Calculated properties

monoclinic LiHg2TlTe4 (No. 5) was studied in PET-OMAD-S (machine-learned potential), where its average volume per atom equals 33.9 Å^3/atom.

Within DFT-HSE06, Ni4IrPdGe2 (P-4m2) is found to have an average volume per atom of 12.2 Å^3/atom.

Within MACE-MPA-0 (machine-learned potential), tetragonal Cr2B (No. 140) is found to have an average volume per atom of 9.4 Å^3/atom. Experimentally, Cr2B (I4/mcm) has a volume of 9.67 Å³/atom (diffraction).

tetragonal K2TaNbO6 (No. 123) was studied in DFT-PBEsol, where its average volume per atom equals 12.7 Å^3/atom.